Q: What does HSE06+D3 give for BaP₂Sn₂ [#166] (remark: without scattering by electrons)?
A: The HSE06 lattice thermal conductivity in the a direction at 300 K from the phonon BTE is 10.22 W/m·K, the lattice contribution to the thermal conductivity along b at 300 K (Boltzmann transport, HSE06 hybrid functional) is 10.22 W/m·K, the phonon thermal conductivity along c at 300 K from Boltzmann transport calculations with the HSE06 hybrid functional is 8.22 W/m·K, the lattice contribution to the thermal conductivity at 300 K, maximum over all directions (Boltzmann transport, HSE06) is 10.22 W/m·K and the directionally averaged lattice thermal conductivity κL of the isotopically pure crystal at 300 K from the HSE06 phonon BTE is 10.37 W/m·K.

Task: estimate the Boltzmann equation in the hybrid HSE06 result for S₄SiZn₂ [#82] (temperature: 300).
Answer: Tr(κph)/3 at 300 K at the HSE06 level 10.7 W/m·K, lowest principal lattice thermal conductivity (LTC) at 300 K from an HSE06 phonon BTE calculation 10.43 W/m·K, highest-to-lowest directional ratio of lattice thermal conductivity κl at 300 K obtained by solving the BTE with HSE06 1.04, HSE06 mean relative line width of the phonon modes at 300 K from the Peierls-Boltzmann equation 1.14 % and κC/(κP + κC) at 300 K (phonon BTE, HSE06) 0.75 %

Q: What does hybrid DFT (HSE06) give for famatinite-type Ga₃InN₄?
A: The theoretical electronic band gap is 2.17 eV.
In the lab, In0.25Ga0.75N (alloy, wurtzite, P63mc) shows a band gap of 2.71 eV (film, spectroscopic ellipsometry).

Task: estimate the Boltzmann equation in PBEsol result for AlGaTe₃ [#9] (temperature: 300).
Answer: average lattice thermal conductivity at 300 K from the Boltzmann transport equation (PBEsol) 2.37 W/m·K, smallest principal value of the PBEsol BTE lattice thermal conductivity tensor at 300 K 1.76 W/m·K, κL,max/κL,min at 300 K from the PBEsol phonon BTE 1.64, mean relative phonon linewidth at 300 K (BTE, PBEsol) 1.15 % and interband tunnelling share of κ_lat at 300 K (Boltzmann equation, PBEsol functional) 2.31 %

Q: What does r2SCAN, for the best-conducting or the mean polarisation give for As₂PtSr₂ [#12] (remark: above a zero of ε1 at 1.64 eV that is too damped to count)?
A: The lowest plasmon excitation energy (polarization-averaged or polarized along the best-conducting direction) is 13.67 eV.

Task: estimate the DFT (r2SCAN) result for NiPtGe2 [P21/m].
Answer: enthalpy of formation -0.38 eV per atom

Task: estimate the DFT (r2SCAN) result for the BaFGeIn (101) surface [#129].
Answer: workfunction 3.72 eV

Q: What does r2SCAN+U give for NiWO4 [P2/c]?
A: The IR intensity of the strongest mode is 1368 km/mol per formula unit, the total IR intensity per unit volume is 95.08 km/mol per Å³, the strongest IR peak intensity normalized to the sum of all IR intensities is 22 % and the highest Γ-point phonon frequency without LO–TO splitting is 893 cm-1.
In experiments on it, the highest zone-centre phonon is 892 cm⁻¹ (monoclinic wolframite, single crystal, 300 K, polarized Raman scattering).

Q: What does DFT (PBEsol) give for chalcopyrite BeP₂Sn (temperature: 300)?
A: The c-axis lattice thermal conductivity at 300 K (BTE, PBEsol) is 29.29 W/m·K.

Task: estimate the DFT (r2SCAN) result for AgHfRbTe₃ [#11].
Answer: r2SCAN-BTE phonon thermal conductivity at 300 K, maximised over all directions 1.43 W/m·K and fraction of bulk lattice thermal conductivity retained at a grain size of 50 nm at 300 K (r2SCAN) 65.5 %

Task: estimate the DFT (r2SCAN) result for Sr2La2O5 [C2/c].
Answer: bulk elastic modulus 97 GPa

Task: estimate the DFT (r2SCAN) result for Ag3Al [Fm-3m].
Answer: root-mean-square Fermi speed ⟨v_F²⟩^(1/2) 14.13 10⁵ m/s, plasma energy along the a direction 8.92 eV, ωp,b 8.92 eV and Drude plasma frequency for E ∥ c 8.92 eV

Q: What does Boltzmann equation in the hybrid HSE06, with Li's mass set to 23 give for BLiMgN₂ [#119] (temperature: 300, mass of: Li, mass: 23.0)?
A: The average κL at 300 K (HSE06 BTE, one element's mass modified) is 24.12 W/m·K, the lattice thermal conductivity along the most conductive direction at 300 K from the Boltzmann transport equation (HSE06, atomic mass of one element changed) is 26.55 W/m·K, the HSE06 Boltzmann-transport lattice thermal conductivity κl along the poorest-conducting direction at 300 K after mass substitution on one element is 19.26 W/m·K, the κph along the most conductive direction divided by κph along the least conductive at 300 K (Peierls–Boltzmann equation, HSE06, one element's mass artificially changed) is 1.38, the HSE06-BTE mean phonon thermal conductivity κph at 300 K with no isotope disorder and the mass of one element substituted is 25.45 W/m·K and the mean frequency-normalised phonon broadening at 300 K from HSE06 Boltzmann transport with one element's atomic mass artificially changed is 1.27 %.

Q: What does hybrid DFT (HSE06) give for CaAl₄O₇ (calcium dialuminate) [#15]?
A: The lattice contribution to the thermal conductivity at 300 K, maximum over all directions (Boltzmann transport, HSE06) is 12.24 W/m·K.

Q: What does DFT (r2SCAN) give for Ca₄In₃Li [#229]?
A: The theoretical electronic band gap is 0.00 eV.

Task: estimate the r2SCAN with the gap of HSE06, with independent particles result for Al₂GeMgN₄ [#121].
Answer: maximum principal index of refraction at λ = 1310 nm 2.09